Simulation summary

* MgZnSe2 [R-3m], +1% biaxial strain in the (0001) plane: SevenNet-l3i5 (machine-learned potential) volume 20.5 Å³ per atom
* L12 AuCu3: EAM (force field) volume 13.0 Å³ per atom [experimental value: volume = 13.08 Å³/atom (diffraction)]
* BGaP2 [R3m, No. 160]: DFT (PBEsol) volume 15.6 Å³ per atom
* AlBAs2 [P-4m2, No. 115], at 6 gigapascals: DFT (PBE) volume 17.4 Å³ per atom
* Hf2ZrC2N [I4mm, No. 107]: PET-OMAD-S (machine-learned potential) volume 12.1 Å³ per atom
* cadmium telluride, at 8 gigapascals: Stillinger-Weber (force field) volume 27.8 Å³ per atom [experimental value: CdTe (F-43m) at ambient pressure: volume = 34.01 Å³/atom (diffraction)]
* BeZnSeTe [P3m1, No. 156], biaxial ε∥ = -1.5%, (0001) plane: PET-MAD-S 1.6 (machine-learned potential) volume 22.2 Å³ per atom
* rock-salt titanium monocarbide [Fm-3m, No. 225], biaxial ε∥ = +0.8%, (110) plane: DFT (PBEsol) volume 10.0 Å³ per atom [experimental value: unstrained TiC (Fm-3m): volume = 10.13 Å³/atom (diffraction)]
* half-Heusler ScPtSb [F-43m, No. 216]: PET-OMAD-S (machine-learned potential) volume 21.0 Å³ per atom
* rock-salt CaS [Fm-3m], at 4 GPa: PBE+D3(BJ) volume 21.1 Å³ per atom [experimental value: CaS (Fm-3m) at ambient pressure: volume = 23.03 Å³/atom (diffraction)]
* AlCu intermetallic [Pmma, No. 51]: DFT (LDA) volume 12.6 Å³ per atom [experimental value: AlCu (C2/m): volume = 14.03 Å³/atom (diffraction)]
* ordered HgTe0.75Se0.25 [P-43m, No. 215]: DFT (PBEsol) volume 33.2 Å³ per atom
* ordered Sc0.5Al0.5N [P4/mmm, No. 123]: CHGNet 0.3.0 (machine-learned potential) volume 10.2 Å³ per atom
* calcium magnesium arsenide CaMg2As2 [P-3m1, No. 164], biaxial ε∥ = -0.75%, (0001) plane: DFT (PBEsol) volume 22.7 Å³ per atom [experimental value: unstrained CaMg2As2 (P-3m1): volume = 23.26 Å³/atom (diffraction)]
* tungsten phosphide [P-6m2, No. 187]: PET-OMAD-S (machine-learned potential) volume 14.2 Å³ per atom [experimental value: WP (Pnma): volume = 14.39 Å³/atom (diffraction)]
* rock-salt yttrium monoselenide, biaxial ε∥ = +1%, (001) plane: DFT (PBEsol) volume 23.4 Å³ per atom [experimental value: unstrained YSe (Fm-3m): volume = 23.76 Å³/atom (diffraction)]